We ran PBE on a (100)-oriented In2GaN3 surface (I-4m2) (thickness t = 6.9 Å) and found that its mean NN distance is 2.037 angstrom, its film thickness t from the outermost nuclear positions is 5.473 angstrom and its shortest interatomic contact is 1.924 angstrom. We ran PBEsol on a neutral H interstitial in Mg2SSe (R3m) (32-atom cell) and found that its total spin moment ms of the cell is 1 Bohr magnetons and its largest atomic spin magnetic moment is 0.478 Bohr magnetons. We ran HSE06 on a (010)-oriented In2Ga3As5 surface (Cm) (thickness t = 6.2 Å) and found that its E_vac − E_CBM is 4.39 eV. When Ba6SnSiO10 (I-42m) is calculated with PBEsol (remark: doubtful: the cell and its end members may not have kept one structure), the energy relative to the composition-weighted average of Ba3SiO5 and Ba3SnO5 in their I4/mcm forms is 19.27 meV/atom. We ran rSCAN on phosphorus-site sulfur in Al2PAs (R3m) (+1.2% biaxial strain in the (0001) plane (cubic {111}), 1 in 7 substituted) and found that its calculated widest DOS gap near the Fermi level EF is 1.786 eV and its calculated energy of the lowest unoccupied state relative to the highest occupied state is 0.000 eV. When a (11-20)-oriented NaLaO2 surface (R-3m) (thickness t = 5.5 Å) is calculated with MACE-MPA-0 (machine-learned potential), the surface energy σ is 1.11 J/m2. We ran r2SCAN on a neutral selenium vacancy defect in KPt2Se3 (R-3m) (24-atom cell, μi = μi(pure element)) and found that its formation energy E_f is 2.88 eV. We ran r2SCAN on the (110) surface of zinc-blende AlAs (F-43m) (8.1 Å film) and found that its E_vac − E_CBM is 4.18 eV. Experimentally, AlAs (zincblende, F-43m) has an electron affinity of 3.5 eV (298 K). When a (100)-oriented LaRuSi3 surface (I4mm) (thickness t = 4.3 Å) is calculated with rev-vdW-DF2, the calculated bandgap is 0.00 eV. Measurements on bulk LaRuSi3 (I4mm) find a band gap of 0 eV (a metal, no gap). When a neutral phosphorus vacancy defect (site 2 of 6) in InAl5P6 (P3m1) (periodic cell with 48 atoms) is calculated with HSE06, the calculated widest DOS gap near the Fermi level EF is 0.593 eV and the calculated energy of the lowest unoccupied state relative to the highest occupied state is 0.000 eV. We ran AM05 on the (11-20) surface of Si2GeSn (P3m1) (6.1 Å film, hydrogen-capped) and found that its IP is 4.92 eV. When neutral indium on the sulfur site in In4Se3S (P3m1) (periodic cell with 32 atoms) is calculated with r²SCAN+D3(BJ) (remark: doubtful: the moment doesn't fit the electron count, so bands are partly filled on this k-mesh), the calculated widest DOS gap near the Fermi level EF is 0.445 eV and the calculated energy of the lowest unoccupied state relative to the highest occupied state is 0.000 eV. We ran r²SCAN+rVV10 on a two-dimensional structure of alpha-HfNBr (number of layers: 1) and found that its E_vac − E_CBM is 3.86 eV. When SnSi3Ge4 (P-43m) is calculated with r2SCAN, the formation enthalpy is 0.07 eV per atom. We ran PBE on MnP-type PdSi (Pnma) and found that its density of states within about 0.4 eV of the Fermi energy is 0.272 states/eV per atom. We ran PET-OMat-S+D3(BJ) (machine-learned potential) on Sn3SSe5 (R3) and found that its stiffness matrix element C44 is 9.37 GPa and its Poisson's ratio (Voigt–Reuss–Hill average) is 0.286. When a (110)-oriented cubic BAs surface (F-43m) (thickness t = 8.5 Å) is calculated with PBE, the IP is 5.19 eV. When a (11-20)-oriented Ca2SbBr surface (P-6m2) (thickness t = 7.9 Å) is calculated with AM05, the IP is 3.51 eV. We ran HSE06 on a (100)-oriented tapiolite FeTa2O6 surface (thickness t = 4.8 Å) and found that its IP is 6.63 eV. When silicon-site gallium (next to 1 Ge and 3 Si) in GeSi3 (P3m1) (1 of 27 replaced) is calculated with LDA, the energy of substitution is 0.41 eV. When MoNi (P4/nmm) is calculated with EAM (force field) (remark: doubtful: it relaxed to a cell whose proportions differ from the given one's by over 8%; without LO-TO splitting), the highest Γ-point phonon frequency is 234 1/cm. When the (010) surface of GeSiO4 (P21212) (9.4 Å film) is calculated with HSE06@PBE, the calculated direct gap Eg,dir is 4.989 eV. We ran GW (G0W0@PBE) on PbGe3SSe3 (Pm) and found that its calculated bandgap is 0.77 eV. When a neutral aluminum vacancy defect in LaAlSi (I4_1md) (30-atom cell, μi = μi(pure element)) is calculated with PBE, the formation energy E_f is 1.20 eV.